r²SCAN gives KRbCd$_{2}$Ir$_{2}$Cl$_{12}$ (space group C2) (+1% uniaxial strain along [100]) a volume per atom of 29.1 Å^3/atom.
GGA-PBEsol gives Ba$_{2}$PtCu (space group Amm2) a volume per atom of 29.1 Å^3/atom.
GGA-PBEsol gives InGeTe$_{2}$ (space group R-3m) a volume per atom of 27.3 Å^3/atom.
GGA-PBEsol predicts that La$_{2}$LuAg (space group I4/mmm) has a volume per atom of 28.0 Å^3/atom.
Measurements on C20H8S2 (P21/c) find a volume of 10.75 Å³/atom (173 K, diffraction). r2SCAN+D3(BJ) gives C$_{20}$H$_{8}$S$_{2}$ (space group P2$_{1}$/c) a volume per atom of 10.5 Å^3/atom.
PBEsol+D3(BJ) predicts that SiCl$_{4}$ (space group I-43m) (at 1 GPa) has a volume per atom of 27.4 Å^3/atom.
rev-vdW-DF2 predicts that Nb$_{3}$VO$_{10}$ (space group Pm) has a volume per atom of 12.5 Å^3/atom.
In the lab, MnTe (P63/mmc) shows a volume of 24.89 Å³/atom (diffraction). GGA-PBEsol gives wurtzite MnTe (remark: not the ground state) a volume per atom of 30.6 Å^3/atom.
r²SCAN predicts that SnNbSi6C4Ge4 (space group Amm2) has a volume per atom of 15.9 Å^3/atom.
MACE-MPA-0 (machine-learned potential) gives Ge$_{3}$Se$_{4}$ (space group C2/m) a volume per atom of 23.7 Å^3/atom.
TM predicts that RhPd (space group I4$_{1}$/amd) (+2% uniaxial strain along [001]) has a volume per atom of 14.3 Å^3/atom.
HSE06 predicts that Ta$_{2}$Ru (space group C2/m) (+1.2% uniaxial strain along [100]) has a volume per atom of 16.6 Å^3/atom.
As measured, Au5Sn (R32) has a volume of 17.88 Å³/atom (diffraction). r²SCAN gives ζ′-Au$_{5}$Sn a volume per atom of 18.4 Å^3/atom.
Experimentally, unstrained WSi2 (I4/mmm) has a volume of 13.48 Å³/atom (diffraction). PET-OMat-S (machine-learned potential) gives hexagonal WSi$_{2}$ (+1% uniaxial strain along [0001]) a volume per atom of 13.7 Å^3/atom.
HSE06 predicts that IrCo (space group Pm-3m) (remark: not the ground state) has a volume per atom of 13.3 Å^3/atom.
GGA-PBEsol gives IrCu$_{6}$ (space group Fmmm) a volume per atom of 12.1 Å^3/atom.